Computed values

Formula & Space group & Case & Theory & Remark & Result & experiment \\
\hline
Fe$_{2}$B$_{3}$ & Cmcm & - & r²SCAN+rVV10 & - & mean atomic volume 7.7 Å³/atom & - \\
SrCF & C2/m & (001)-plane biaxial strain: -1.5% & evGW0@r²SCAN & - & calculated band gap 6.72 eV & - \\
In$_{2}$Ga$_{3}$As$_{4}$Sb & I-4m2 & uniaxially strained by -1% along [100] & r2SCAN & - & E$_{strain}$ 0.829 meV atom⁻¹; uniaxial normal stress (compression negative) -0.960 GPa & - \\
Al$_{5}$Ga$_{3}$P$_{6}$Sb$_{2}$ & Cm & - & M08-HX & - & calculated lowest direct band-gap energy E$_{dir}$ 3.210 eV & - \\
Ti$_{3}$Co$_{3}$NiPtAl$_{2}$ & Cm & uniaxially strained by -2.4% along [010] & PBEsol & - & mean atomic volume 12.8 Å³/atom & - \\
MgV$_{3}$Fe$_{8}$ & R3m & - & BEEF-vdW & doubtful & magnetic moment per atom 0.80 μB/atom & - \\
FeNiF$_{6}$ & R-3 & - & MVS & doubtful: the cells may be in different spin or electronic states, so their differences needn't come from the stated change & magnetic moment per atom 0.75 μB/atom & - \\
α-Ta2C & P-3m1 & -3% biaxial strain in the (10-10) plane & r2SCAN & - & mean atomic volume 13.3 Å³/atom & unstrained Ta2C (P-3m1): volume 13.77 Å³/atom (293 K, diffraction) \\
ZnSbSe$_{2}$I & C2/m & cell parameters taken from CdSbSe$_{2}$I & HSE06 & - & mean nearest-neighbour distance 2.612 angstrom; average of the 6 shortest interatomic distances from the Zn site 2.827 angstrom & - \\
CsMnCl3 & Pm-3m & -3% biaxial strain in the (001) plane & PET-OMat-S (machine-learned potential) & - & mean atomic volume 26.5 Å³/atom & unstrained CsMnCl3 (R3m): volume 28.11 Å³/atom (diffraction) \\
cadmium germanium phosphide chalcopyrite & - & ordered variant in I-4 & LDA & doubtful: it includes the strain energy of another functional's geometry & relative energy vs. I-42d ordering 0.001 meV atom⁻¹ & - \\
PrRhNiGeSb & P4/nmm & - & PBEsol & - & magnetic moment per atom 0.44 μB/atom & - \\
SrSn$_{5}$Te$_{6}$ & C2/m & - & PET-OMat-S (machine-learned potential) & without LO-TO splitting & highest Γ-point phonon frequency 121 cm^-1 & - \\
Ca$_{2}$PdAu$_{3}$In$_{2}$ & P3m1 & (0001)-plane biaxial strain: -1% & HSE06 & - & DOS near E$_{F}$ (about ±0.2 eV) 0.406 states/eV per atom & - \\
D019 Ti$_{3}$Sn & P6$_{3}$/mmc & uniaxially strained by +1.5% along [0001] & PBEsol & - & mean atomic volume 17.4 Å³/atom & - \\
HfV$_{2}$N$_{2}$ & Immm & cell parameters taken from HfTi$_{2}$N$_{2}$ & r2SCAN & - & bulk modulus B$_{0}$ 163 GPa & - \\
CsCrTe$_{2}$ & R3m & (0001)-plane biaxial strain: -1% & PBEsol+DMFT & - & calculated band gap 0.69 eV & - \\
HgS & R3m & - & r2SCAN & - & mean atomic volume 26.2 Å³/atom & HgS (F-43m): volume 25.05 Å³/atom (diffraction) \\
Ti$_{4}$CoIr$_{8}$Al$_{3}$ & P4/mmm & at a pressure of 8 GPa & r2SCAN & - & lattice parameter along the a axis 2.897 angstrom; c lattice constant 26.15 angstrom; mass per unit volume 14.14 g/cc; mean nearest-neighbour distance 2.599 angstrom; average of the 13 shortest interatomic distances from the Ir site 2.747 angstrom & - \\
WNi7 & Fm-3m & +2.4% uniaxial strain along [111], other dimensions held & r2SCAN & doubtful & maximum local spin moment 0.891 Bohr magnetons & - \\
In$_{4}$BP$_{5}$ & I-4m2 & - & r2SCAN & - & mean atomic volume 22.5 Å³/atom & - \\
TaHf7N4 & P3m1 & - & HSE06 & - & E$_{form}$ -1.26 eV per atom & - \\
VCrPt$_{6}$ & P4/mmm & - & r2SCAN & - & lattice parameter along the a axis 5.501 angstrom; c lattice constant 3.904 angstrom; mass per unit volume 17.90 g/cc; mean nearest-neighbour distance 2.732 angstrom; shortest Cr–neighbor distance in the first coordination shell 2.751 angstrom; maximum first-shell Cr–neighbour separation r$_{max}$ 2.773 angstrom & - \\
hexagonal close-packed tantalum & - & - & LAK & doubtful & Fermi velocity averaged over the Fermi surface 4.609 10⁵ m/s & - \\